{"compound": "hexagonal Ta2ZrC", "space_group": "P6_3/mmc, No. 194", "system": "keeping the ZrW2C lattice", "method": "r2SCAN+SOC", "density of states within about 0.2 eV of the Fermi level [states/eV per atom]": 0.772}
{"compound": "fluorite-type NiSi2", "system": "under uniaxial strain of +1% in the [110] direction", "observed": "unstrained NiSi2 (Fm-3m): plasma energy 4.6 eV", "method": "r2SCAN+rVV10", "density of states within about 0.2 eV of the Fermi level [states/eV per atom]": 0.273, "mean Fermi velocity [10⁵ m/s]": 6.567, "Drude plasma energy (mean over directions) [eV]": 5.250, "resistivity times mean free path, ρλ (mean over directions) [10⁻¹⁶ Ω m²]": 14.27, "energy relative to the unstrained cell [meV/atom]": 0.333, "uniaxial stress, positive in tension [GPa]": 1.311}
{"compound": "Fe2Zn3", "space_group": "P-3m1", "method": "HSE06 hybrid DFT", "remark": "without LO-TO splitting", "highest zone-center phonon frequency [cm-1]": 275}
{"compound": "hexagonal SnCdS2", "space_group": "P6_3mc, No. 186", "method": "MS2", "hole mass (harmonic mean over directions) [m_e]": 0.931}
{"compound": "tetragonal ZrCo2Ge2", "space_group": "I4/mmm, No. 139", "method": "r2SCAN meta-GGA", "density of states within about 0.4 eV of the Fermi level [states/eV per atom]": 0.613}
{"compound": "rhombohedral Mg2Cd3STe4", "space_group": "R3m, No. 160", "method": "SevenNet-l3i5 (machine-learned potential)", "volume [Å³/atom]": 33.4}
{"compound": "cubic RuLaNaH6", "space_group": "F-43m, No. 216", "method": "DFT (PBEsol)", "elastic constant C44 [GPa]": 34.44, "Poisson's ratio (Hill average)": 0.258, "longitudinal speed of sound in a polycrystal [km/s]": 4.828, "transverse speed of sound in a polycrystal [km/s]": 2.757, "elastic Debye temperature [K]": 417.3}
{"compound": "orthorhombic Al2InNiIr2Ti3", "space_group": "Amm2, No. 38", "method": "DFT (PBEsol)", "formation energy [eV/atom]": -0.70}
{"compound": "LaMo2Si2C", "space_group": "P4/mmm", "method": "HSE12s", "lowest optical phonon at the zone centre (negative if imaginary) [cm⁻¹]": 132.8}
{"compound": "tetragonal AlIn2N3", "space_group": "I-4m2, No. 119", "system": "biaxial ε∥ = +1.5%, (001) plane", "method": "evGW0@PBEsol", "calculated band gap [eV]": 1.20}
{"compound": "tetragonal Ag2PdHf3", "space_group": "P4/mmm, No. 123", "method": "DFT (PBEsol)", "resistivity times mean free path, ρλ (along c) [10⁻¹⁶ Ω m²]": 11.99}
{"compound": "rhombohedral Ga4ZnAs4S", "space_group": "R3m, No. 160", "method": "AM05", "mean electron effective mass [m_e]": 0.05}